First-principles data

monoclinic SnGeO$_4$ [P2/c], biaxially strained by -2.4% in the (100) plane
functional: rigid-ion Morse (force field)
strain energy per atom: 16.43 meV per atom
⟨σ$_∥$⟩ (tension positive): -10.76 GPa

tetragonal Fe$_2$Co$_3$Ag$_3$ [P4mm]
functional: EAM (force field)
remark: without LO-TO splitting
ω$_{max}$(Γ): 264 1/cm

monoclinic IrCoSi$_2$ [P2$_1$], +2.4% [001] uniaxial strain, lateral dimensions fixed
functional: DFT (PBEsol)
strain energy per atom: 6.564 meV per atom
uniaxial stress (tension positive): 7.084 GPa

rocksalt titanium(III) nitride
functional: MACE-MPA-0 (machine-learned potential)
Hill shear modulus: 163.9 GPa
aggregate Young's modulus Y (VRH): 401.4 GPa
elastic stiffness coefficient c$_{11}$: 542.7 GPa
elastic stiffness coefficient c$_{12}$: 92.24 GPa
elastic stiffness coefficient c$_{44}$: 132.3 GPa
Hill-averaged Poisson ratio: 0.224
observed: shear modulus = 192 GPa (cubic), Young's modulus = 450 GPa (298 K), C11 = 625 GPa (cubic), C12 = 165 GPa (cubic), C44 = 163 GPa (cubic), Poisson's ratio = 0.25

hexagonal Tl2Fe3Ho [P6/mmm, #191]
functional: DFT (PBE)
atomic volume: 18.8 A^3/atom

cubic ruthenium monosilicide (RuSi) [Fm-3m]
functional: PW91
remark: doubtful: it includes the strain energy of another functional's geometry
E − E(P213): 627.6 meV per atom

α-quartz GeO2 [P3221]
functional: DFT (PBE)
lowest zone-centre optic mode frequency (negative when imaginary): 107.6 1/cm

trigonal silicon(IV) oxide (SiO$_2$) [P3$_1$21], biaxially strained by +3.6% in the (0001) plane
functional: DFT (r2SCAN)
calculated direct gap E$_g$,dir: 6.686 eV
observed: unstrained SiO2 (P42/mnm): optical gap = 8.75 eV (single crystal, 290 K, optical absorption threshold)